Mg3ZnSe3Te [Pmm2] / PBEsol / volume per atom 27 Å3/atom
15R-SiC / GFN1-xTB (tight binding) / volume per atom 11 Å3/atom; vs experiment: SiC (P3m1): volume 10.34 Å³/atom (diffraction)
Nb6Mo [R-3] / GFN1-xTB (tight binding) / volume per atom 19 Å3/atom
ordered Hf0.5Zr0.5Mo2O8 [C2], ε_biax = -1% in the (001) plane / PET-OMAD-S (machine-learned potential) / volume per atom 13 Å3/atom
CaPtPdGe2 [I-4m2] / HSE06 / volume per atom 19 Å3/atom
Li14Mn2O9 [P-3], ε_biax = +1% in the (0001) plane / MACE-MPA-0+D3(BJ) (machine-learned potential) / volume per atom 10 Å3/atom
CaSr2PdO5 [Immm] / PBEsol / volume per atom 14 Å3/atom
Pb3SeSTe [C2/c] / SevenNet-0 (machine-learned potential) / volume per atom 31 Å3/atom
Tb3Cr4Ni9C2 [P6/mmm] / PBE / volume per atom 14 Å3/atom
Co2Pt2Ni3 [Cmmm] / MACE-MPA-0 (machine-learned potential) / volume per atom 13 Å3/atom
Ru2Ni3Al3Si2 [Amm2], ε_biax = +3% in the (001) plane / HISS / volume per atom 12 Å3/atom
FeGaI6 [Cm], at 1 GPa / HSE06+D3 / volume per atom 41 Å3/atom
CHI3 [P63], at 3 GPa / rVV10 / volume per atom 25 Å3/atom
Y3ZrIr2Rh2 [P4mm] / PBEsol / volume per atom 19 Å3/atom
Hf3NbCN2 [Imm2] / PET-OMAD-S (machine-learned potential) / volume per atom 13 Å3/atom
MnIr2 [C2/m] / HSE06 (remark: not the ground state; doubtful) / volume per atom 13 Å3/atom